SnCuO2 in Cm was studied in optB88-vdW+U, where its density of states at the Fermi level equals 0.272 states/eV per atom.
Within DFT-PBE, Ti4In2BO in P-3m1 is found to have a density of states at the Fermi level of 0.567 states/eV per atom.
Within DFT-PBEsol, Ir2TlPb2 in P-3m1 is found to have a density of states at the Fermi level of 0.322 states/eV per atom.
Within DFT (LDA), WReS2Se2 in P3m1 is found to have a density of states at the Fermi level of 0.522 states/eV per atom.
Within DFT-r2SCAN, PbFeO2 in P4/mmm is found to have a density of states at the Fermi level of 1.079 states/eV per atom, a mean Fermi velocity of 1.347 10⁵ m/s, a spin polarisation near the Fermi level of -91.73 % and a largest spin moment on one atom of 3.448 μB.
cobalt (Co) in Fm-3m was studied in WC, where its density of states at the Fermi level equals 1.235 states/eV per atom, its mean Fermi velocity equals 3.670 10⁵ m/s, its spin polarisation near the Fermi level equals -74.65 % and its largest spin moment on one atom equals 1.686 μB. In experiments on Co (cubic close-packed (fcc), nanocrystalline, Fm-3m), the ordered moment is 1.8 μB (film, 21.6 nm, for Co, 300 K, SQUID magnetometry).
Zn2HgSn in Cm was studied in DFT-PBE, where its density of states at the Fermi level equals 0.327 states/eV per atom.
Within revPBE, Au4PbSnP4 in Amm2 is found to have a density of states at the Fermi level of 0.344 states/eV per atom.
antimony tetroxide (SbO2) in Fm-3m was studied in DFT-PBE, where its density of states at the Fermi level equals 0.522 states/eV per atom and its mean Fermi velocity equals 3.605 10⁵ m/s.
Within WC, Hg2SbI in P-6m2 (P = 0.5 GPa) is found to have a density of states at the Fermi level of 0.508 states/eV per atom and a mean Fermi velocity of 6.501 10⁵ m/s.
AuAgCd2 in Pmm2 was studied in optB88-vdW, where its density of states at the Fermi level equals 0.255 states/eV per atom and its mean Fermi velocity equals 13.54 10⁵ m/s.
Within DFT-PBE, MoReTe4 in P-6m2 is found to have a density of states at the Fermi level of 0.540 states/eV per atom and a largest spin moment on one atom of 0.000 μB.
Within DFT-PBE, Rb2VPAs in Immm (P = 3 GPa) is found to have a density of states at the Fermi level of 0.398 states/eV per atom, a spin polarisation near the Fermi level of 30.76 % and a largest spin moment on one atom of 1.671 μB.
Within DFT-PBE, WTiS2Te2 in P3m1 is found to have a density of states at the Fermi level of 0.442 states/eV per atom.
NiCd in P-6m2 was studied in DFT-r2SCAN, where its density of states at the Fermi level equals 0.728 states/eV per atom.
Within DFT-PBE, tetragonal BaNi2As2 in I4/mmm (+2% uniaxial strain along [001]) is found to have a density of states at the Fermi level of 0.793 states/eV per atom, an energy relative to the unstrained cell of 0.832 meV/atom and a uniaxial stress, positive in tension of 0.664 GPa.